Computed values

## Ba4Ge2N4Br2ICl (space group P1)
MACE-MPA-0 (machine-learned potential) results
bulk modulus B0: 35 GPa

## RhSi2 (space group Fm-3m), at the lattice parameters of RhGe2
r2SCAN results
bulk modulus B0: 90 GPa

## PbHOBr (space group P63mc)
r2SCAN results
bulk modulus B0: 41 GPa

## C14H8S2 (space group P21/c), at the lattice parameters of C14H8Se2
HSE06+D3(BJ) results
bulk modulus B0: 7 GPa

## Mg3Zn3SeTe5 (space group P3m1)
PET-MAD-S 1.6 (machine-learned potential) results
bulk modulus B0: 41 GPa

## CoVMn14 (space group P4/mmm)
MACE-MPA-0 (machine-learned potential) results
bulk modulus B0: 116 GPa

## ScAgS2 (space group P3m1)
PBEsol results
bulk modulus B0: 80 GPa

## AlIn3GaN5 (space group Imm2)
HSE06 results
bulk modulus B0: 165 GPa

## BeHg2SSe2 (space group Imm2)
PBEsol results
bulk modulus B0: 62 GPa

## Ni5Fe4 (space group I4/mmm)
MACE-MPA-0 (machine-learned potential) results
remark: doubtful: the cell is unstable against strain in DFT
bulk modulus B0: 181 GPa

## SrIrIn (space group Pnma)
PBEsol results
bulk modulus B0: 81 GPa

## Zn6IrCdBa (space group P3m1)
PET-OMat-S (machine-learned potential) results
bulk modulus B0: 55 GPa

## YAsO4 (space group P21/c)
SevenNet-l3i5 (machine-learned potential) results
bulk modulus B0: 160 GPa
measured: YAsO4 (zircon, I41/amd): bulk modulus 142 GPa (powder, 300 K, high-pressure XRD)

## MgSrSb (space group I4/mmm)
MACE-MPA-0 (machine-learned potential) results
bulk modulus B0: 39 GPa

## Sn3Au3CuAg (space group P3m1)
PET-OMat-S (machine-learned potential) results
bulk modulus B0: 74 GPa

## Au2Ca (space group P6/mmm)
PET-OMat-S (machine-learned potential) results
bulk modulus B0: 56 GPa

## NbW3 (space group Cmcm)
PET-OMat-S (machine-learned potential) results
bulk modulus B0: 263 GPa

## Ga2CoZr (space group Cmcm)
r2SCAN results
bulk modulus B0: 149 GPa

## Cu4CoZr (space group F-43m)
EAM (force field) results
bulk modulus B0: 144 GPa

## Pt2HfY (space group P4/mmm)
r2SCAN results
bulk modulus B0: 144 GPa

## Zn2Ru4HfGe (space group P4/mmm)
MACE-MPA-0 (machine-learned potential) results
bulk modulus B0: 188 GPa

## ZnPb5S2Te4 (space group Cm)
PET-OMat-S (machine-learned potential) results
bulk modulus B0: 20 GPa

## AgAlSiS4 (space group C2)
PET-OMAD-S (machine-learned potential) results
bulk modulus B0: 41 GPa

## FeNi3S4 (space group P-43m)
r2SCAN results
remark: doubtful
bulk modulus B0: 56 GPa

## GaZnAg2Y4 (space group R-3m)
PET-OMat-S (machine-learned potential) results
bulk modulus B0: 62 GPa

## Pd2FeTi (space group I4/mmm)
PBEsol results
bulk modulus B0: 191 GPa

## Ru3Cr (space group Pmmn)
PBEsol results
bulk modulus B0: 327 GPa

## In4V5 (space group I4/mmm)
PET-OMat-S (machine-learned potential) results
bulk modulus B0: 110 GPa

## BeMg2Te2Se (space group Cm)
PBEsol results
bulk modulus B0: 44 GPa

## Sc2AsBi (space group P4/mmm)
r2SCAN results
bulk modulus B0: 76 GPa

## B3AlP3As (space group Pmm2)
PET-OMat-S (machine-learned potential) results
bulk modulus B0: 120 GPa

## Au4AgGa (space group Cmmm)
HSE06 results
bulk modulus B0: 125 GPa